Computed values

| compound | symmetry | system | method | remark | result | observed |
|---|---|---|---|---|---|---|
| Ga3AlIn2N6 | P31m | (10-10) surface, 14.8 Å film | PET-MAD-S 1.6 (machine-learned potential) | - | surface energy 1.61 J/m2 | - |
| SnGeO₄ | P2₁/c | - | PBEsol | - | volume 10.7 Å³/atom | - |
| CuInO₂ | R3m | (112̄0) slab, d_slab = 7.0 Å | r2SCAN | - | ionization energy 4.73 eV | - |
| B2 NiAl | Pm-3m | - | LDA | - | volume 11.4 Å³/atom | volume = 11.96 Å³/atom (diffraction) |
| W3Ge2Si4 | C2/m | (010) surface, 6.9 Å film | RPBE | doubtful: it includes the strain energy of another functional's geometry | surface energy 1.87 J/m2 | - |
| WSiC₂ | R3m | (112̄0) slab, d_slab = 4.7 Å | PBEsol | - | work function 4.77 eV | - |
| Hf₅C₂N₃ | C2/m | P substitutional on N (site 2 of 2), substituted fraction x = 1/9 | PBE | doubtful | substitution energy 2.54 eV | - |
| In₃Ga₅Se₈ | Cm | - | PBE+D3(BJ) | - | volume 26.3 Å³/atom | - |
| GaBAs₂ | P3m1 | (112̄0) slab, d_slab = 3.7 Å | PBE | - | mean distance to the nearest neighbour 2.155 Å; distance between the film's outermost nuclei 2.854 Å; shortest distance between two atoms 1.982 Å | - |
| GeSiO₄ | C222₁ | Al substitutional on Ge, substituted fraction x = 1/4 | PBEsol | - | lattice constant a 7.192 Å; lattice constant b 7.202 Å; lattice constant c 7.014 Å; mean distance from the doped site to its 4 nearest neighbours 1.744 Å; change in volume per atom 3.549 % | - |
| CdCl2-type NiI₂ | - | nanosheet, number of layers: 3 | rev-vdW-DF2 | not the ground state | calculated band gap 0.00 eV | NiI2 (R-3m): band gap = 2.3 eV (film, 1 layer, scanning tunnelling spectroscopy) |
| CoPtSi₂ | Pmn2₁ | (100) slab, d_slab = 5.1 Å | PW91 | doubtful: it includes the strain energy of another functional's geometry | surface energy 1.97 J/m2 | - |
| RuIr | P4/mmm | - | LDA | - | volume 13.5 Å³/atom | - |
| TiNbAlC | P-6m2 | (11-20) surface, 6.1 Å film | PBEsol | - | work function 3.47 eV | - |
| C49 TiSi₂ | - | (001) slab, d_slab = 8.9 Å | PBEsol | doubtful: it includes the strain energy of another functional's geometry | surface energy 1.85 J/m2 | - |
| Cu | - | (001) film, about 7 Å thick, with Sn for the outermost Cu | PBE+D3(BJ) | - | calculated band gap 0.00 eV | - |
| TaVRu₂ | P4/mmm | (110) slab, d_slab = 4.1 Å | PET-MAD-S 1.6 (machine-learned potential) | - | surface energy 2.81 J/m2 | - |
| ZrSnTe | P4/nmm | (100) slab, d_slab = 10.3 Å | LDA (VWN) | doubtful: it includes the strain energy of another functional's geometry | surface energy 1.14 J/m2 | - |
| hexagonal Laves phase Be₂Mo | - | neutral Mo-on-Be antisite defect (site 2 of 2), 36-atom supercell | PBEsol | - | largest shift of a host atom 0.139 Å | - |
| B2 YCu | - | - | r2SCAN | - | density of states within about 0.4 eV of the Fermi level 0.625 states/eV per atom | - |
| YTaO₄ | P2₁ | (100) slab, d_slab = 10.2 Å | HSE06@PBE | - | electron affinity 3.16 eV | - |
| InScO₃ | R3c | - | PBE | - | calculated widest gap near the Fermi level 2.721 eV; calculated gap between filled and empty levels 2.721 eV | - |
| θ-Al₂O₃ | - | - | LDA | - | calculated band gap 4.40 eV | band gap = 7.4 eV (θ) |
| Sn₂NBr | Pmn2₁ | - | PBE+D3(BJ) | - | calculated band gap 0.28 eV | - |
| Mg₃NP | Pnma | - | PET-OMAD-S (machine-learned potential) | - | lowest optical phonon at the zone centre (negative if imaginary) 53.34 cm⁻¹ | - |
| MnAs | Pnma | - | MACE-MPA-0 (machine-learned potential) | - | volume 14.6 Å³/atom | - |
| In₄Te₂SeS | P3m1 | neutral vacant Te site (site 1 of 2), supercell size: 32 atoms, reference: pure elements | PBE+D3(BJ) | - | formation energy 1.77 eV | - |
| Pd₂GeSi | P2₁/m | (001) slab, d_slab = 6.3 Å | LDA | - | density of states within about 0.2 eV of the Fermi level 0.599 states/eV per atom | - |
| PdPt₃ | Pm3̄m | - | r²SCAN+rVV10 | doubtful | density of states within about 0.4 eV of the Fermi level 1.428 states/eV per atom | - |
| InGa₃Se₂S₂ | P3m1 | P substitutional on Se (site 1 of 2), substituted fraction x = 1/8 | PBE | doubtful: it includes the strain energy of another functional's geometry | substitution energy 1.57 eV | - |
| trigonal Te | - | (0001) slab, d_slab = 14.0 Å | revTPSS | doubtful | work function 4.57 eV | Te (P3121): work function = 4.72 eV |
| Li2PtF6 | P42/mnm | (001) surface, 13.7 Å film | rSCAN | - | calculated smallest direct gap 2.844 eV | - |